First-principles data

* TiWCoCu (No. 47), +2% uniaxial strain along [001]: HISS volume per atom 13.1 Å³ per atom
* PbMg4Te2Se3 (Cm): DFT-PBEsol volume per atom 30.6 Å³ per atom
* CaYAg2Ga4 (No. 38): DFT-PBEsol volume per atom 19.0 Å³ per atom
* K2CdPbO4 (No. 121): DFT-PBEsol volume per atom 19.4 Å³ per atom
* Zn4Si (No. 87): DFT-r2SCAN volume per atom 14.6 Å³ per atom
* Ba2Mn2Ni2SbAs3 (No. 5): DFT-PBEsol volume per atom 20.9 Å³ per atom
* ZnN6 (No. 14), -1.5% uniaxial strain along [010]: r2SCAN+D3(BJ) volume per atom 13.4 Å³ per atom
* MnF3 (No. 221): r2SCAN+rVV10 volume per atom 13.9 Å³ per atom [experiment: MnF3 (C2/c): volume 12.55 Å³/atom (diffraction)]
* K2Li4PSb (No. 25): PBEsol+D3(BJ) volume per atom 22.3 Å³ per atom
* AlB4P3As2 (No. 160), at 1.5 GPa: revPBE0 volume per atom 14.0 Å³ per atom
* Al5N2As3 (No. 160): optB88-vdW volume per atom 18.2 Å³ per atom
* RbKSe (No. 131): DFT-r2SCAN volume per atom 40.8 Å³ per atom
* Cd4STe3 (No. 25): DFT-PBEsol volume per atom 31.5 Å³ per atom
* Sn4TiS4Se6 (P3m1), +2.25% biaxial strain in the (0001) plane: DFT (LDA) volume per atom 23.3 Å³ per atom
* TiZrSn2As2 (No. 99): DFT-r2SCAN volume per atom 20.8 Å³ per atom
* IrZnCuGa (F-43m): PET-OMAD-S (machine-learned potential) volume per atom 13.2 Å³ per atom
* Sr3Cu2AgAs3 (No. 155): r2SCAN+D3(BJ) volume per atom 22.9 Å³ per atom
* NaTlCdS2 (No. 12): DFT-r2SCAN volume per atom 26.1 Å³ per atom
* BaNiGe (No. 129): MACE-MPA-0 (machine-learned potential) volume per atom 28.5 Å³ per atom [experiment: BaNiGe (Pnma): volume 25.03 Å³/atom (293 K, diffraction)]
* cubic CaGeO3 perovskite (No. 221): DFT-PBEsol volume per atom 10.4 Å³ per atom [experiment: CaGeO3 (Pnma): volume 10.32 Å³/atom (diffraction)]
* YAg2In (I4/mmm): DFT (LDA) volume per atom 19.5 Å³ per atom [experiment: YAg2In (Fm-3m): volume 20.66 Å³/atom (diffraction)]
* BAl3P3Sb (No. 25): DFT (LDA) volume per atom 19.4 Å³ per atom
* Si7C (Amm2), -3% biaxial strain in the (010) plane: DFT-r2SCAN volume per atom 16.7 Å³ per atom
* HfZr5In3N3 (Cm): DFT-r2SCAN volume per atom 17.4 Å³ per atom
* SrMgAl4 (No. 191): PBEsol+D3 volume per atom 21.6 Å³ per atom
* Li2Lu2STe3 (No. 5): r2SCAN+D3(BJ)-ATM volume per atom 31.9 Å³ per atom
* CsCl-type RhIn, -0.8% biaxial strain in the (110) plane: HISS volume per atom 16.0 Å³ per atom [experiment: unstrained RhIn (Pm-3m): volume 16.32 Å³/atom (diffraction)]
* Nb3AlC2 (No. 194): DFT-HSE06 volume per atom 13.2 Å³ per atom
* Ru3Al5 (No. 99): r2SCAN+SOC volume per atom 14.6 Å³ per atom
* CrB-type YGe, -1.6% biaxial strain in the (001) plane: DFT-r2SCAN volume per atom 22.2 Å³ per atom
* CdHfN2 (R-3m): DFT (LDA) volume per atom 12.2 Å³ per atom
* Cs2TeBr6 (I4/mmm): DFT-HSE06 volume per atom 39.2 Å³ per atom [experiment: Cs2TeBr6 (Fm-3m): volume 35.71 Å³/atom (diffraction)]